According to r²SCAN, Al2MgO4 [Cmcm] (under uniaxial strain of +0.75% in the [100] direction) has an energy relative to the unstrained cell of 0.724 meV/atom and a uniaxial stress, positive in tension of 3.604 GPa. According to r²SCAN, scheelite-type MoCaO4 [I4_1/a] has a shear modulus (Hill average) of 41.18 GPa, a Young's modulus (Hill average) of 106.4 GPa, an elastic constant C11 of 151.3 GPa, an elastic constant C12 of 66.06 GPa, an elastic constant C13 of 50.04 GPa and an elastic constant C33 of 133.8 GPa. In the lab, MoCaO4 (I41/a) shows a shear modulus of 40 GPa (tetragonal, single crystal, 298 K, Hill average of single-crystal constants, adiabatic, ultrasonic pulse), a Young's modulus of 103 GPa, a C11 of 145 GPa (tetragonal 4/m, single crystal), a C12 of 64.8 GPa (single crystal, 293 K), a C13 of 44.8 GPa (single crystal, 293 K) and a C33 of 127 GPa (powellite, single crystal, 298 K). According to optB86b-vdW, ZnAu2Sc2Ag3 [P-4m2] has a density of states within about 0.2 eV of the Fermi level of 0.477 states/eV per atom. According to r2SCAN+D3(BJ), Mo2S2SeTe [Cm] (+2% equibiaxial strain in (100)) has a lattice constant a of 12.90 Å, a lattice constant b of 3.358 Å, a lattice constant c of 5.805 Å, a density of 6.173 g/cm³, a mean distance to the nearest neighbour of 2.493 Å and a shortest distance from S to its first shell of neighbours of 2.425 Å. According to GGA-PBEsol, AlCu4Mg [F-43m] has a density of states within about 0.2 eV of the Fermi level of 0.462 states/eV per atom. According to GGA-PBEsol, Ag2Cs2SiC3 [Pmm2] has a mean electronic relative permittivity of 4.176 and a long-wavelength refractive index (mean over directions) of 2.044. At the GFN1-xTB (tight binding) level, Al6PAs5 [C222] (+1.5% equibiaxial strain in (001)) shows an energy relative to the unstrained cell of 2.361 meV/atom and a mean in-plane stress, positive in tension of 1.136 GPa. At the PBEsol+DMFT level, TaVC [R3m] shows a calculated band gap of 0.00 eV. According to MACE-MPA-0 (machine-learned potential), Ni3MgS4 [P-43m] has a volume of 18.8 Å³ per atom. According to r²SCAN, Ni3PdIn4 [Im-3m] has a volume of 15.8 Å³ per atom. At the HSE level, MgSr5 [R32] (remark: doubtful: it includes the strain energy of another functional's geometry) shows a formation energy of 0.07 eV per atom. According to r²SCAN, diamond cubic Sn has a volume of 35.4 Å³ per atom. Experimentally, Sn (Fd-3m) has a volume of 34.19 Å³/atom (diffraction). At the GGA-PBEsol level, Sn2Cu [I4/mcm] shows a lowest optical phonon at the zone centre (negative if imaginary) of 67.59 cm⁻¹. According to vdW-DF2, Al3InN3As [R3m] (-0.75% equibiaxial strain in (0001)) has a density of states within about 0.2 eV of the Fermi level of 0.121 states/eV per atom, an energy relative to the unstrained cell of 1.147 meV/atom and a mean in-plane stress, positive in tension of -1.512 GPa. According to LDA, NbRuMo [P3m1] has a volume of 15.0 Å³ per atom. According to BEEF-vdW, RuMn4Ta [F-43m] has a density of states within about 0.2 eV of the Fermi level of 1.044 states/eV per atom, a shear modulus (Hill average) of 124.2 GPa, a Young's modulus (Hill average) of 322.9 GPa, an elastic constant C11 of 418.1 GPa, an elastic constant C12 of 194.0 GPa and an elastic constant C44 of 133.1 GPa.